Simulation summary

* strontium orthostannate (Sr2SnO4) (P42/ncm, tetragonal), point defect Cu_Sn, substitution level 1/4: RS-DDH (remark: doubtful: the run may have ended in a false, metastable or unconverged electronic or spin state) computed largest gap near EF 2.235 eV, computed HOMO-LUMO energy gap ΔEHL 0.000 eV, cell spin magnetic moment 0.500 μ_B, largest atomic spin magnetic moment 0.300 μ_B [expt.: undoped Sr2SnO4 (Cmce): optical gap 4.6 eV (roughly, at an unstated temperature, by optical absorption)]
* In3Al2N5 (R-3m), neutral In vacancy (site 1 of 2), 40-atom cell: r2SCAN cell spin magnetic moment 3 μ_B, largest atomic spin magnetic moment 0.430 μ_B
* YScNb3C4 (Cm, monoclinic): r2SCAN formation energy per atom -0.7 eV per atom
* Hf2NbGa (110) (P4/mmm, tetragonal), 12.1 Å thin film: optB88-vdW density of electronic states g(E) within roughly 0.2 eV on either side of the Fermi level 1.168 states/eV per atom
* BaCu2Ge (C2/m, monoclinic): SevenNet-l3i5 (machine-learned potential) atomic volume 22 Å³/atom
* MgAu5Ag2 (C2/m, monoclinic): r²SCAN+SOC density of electronic states g(E) within roughly 0.4 eV on either side of the Fermi level 0.277 states/eV per atom
* SrLa2O4 (Fd-3m), Se substituting for O, 1 in 16: rMGGAC computed largest gap near EF 3.878 eV, computed HOMO-LUMO energy gap ΔEHL 3.878 eV
* FePt2Ni (P4/mmm), Cd substituting for Ni, 25% Cd: BLYP density of electronic states g(E) within roughly 0.4 eV on either side of the Fermi level 0.929 states/eV per atom, spin polarization near EF -60.79 %, cell spin magnetic moment 17.62 μ_B, largest atomic spin magnetic moment 3.202 μ_B
* Ga4Al3As7 (P1), Sn substituting for Al (site 2 of 2), 1 in 6: LDA (remark: doubtful: it includes the strain energy of another functional's geometry) energy of substitution 1.6 eV
* Pb3CdTe4 (R-3m), (11-20) surface, 4.5 Å film: PBEsol surface energy 0.2 J/m2
* SiSn (100) (Pnnm, orthorhombic), 12.0 Å slab, dangling bonds saturated with H: HSEsol computed bandgap 1.7 eV
* LaRhNiGa2 (100) (P4/nmm, tetragonal), 6.4 Å thin film: HSE06 (remark: doubtful) density of electronic states g(E) within roughly 0.2 eV on either side of the Fermi level 0.518 states/eV per atom
* CoAl12 (Im-3), (001) surface, 7.4 Å film: PBEsol surface energy 1.1 J/m2
* Co2PtNi (I4/mmm), (100) surface, 3.6 Å film: WC spin polarization near EF -78.27 %, largest atomic spin magnetic moment 2.014 μ_B
* Mg2CdHgZn2Te6 (C2): MVS conduction-band effective mass 0.20 m₀
* NbO-type molybdenum mononitride, point defect O_N, substitution level 1/12: PBEsol density of electronic states g(E) within roughly 0.4 eV on either side of the Fermi level 0.383 states/eV per atom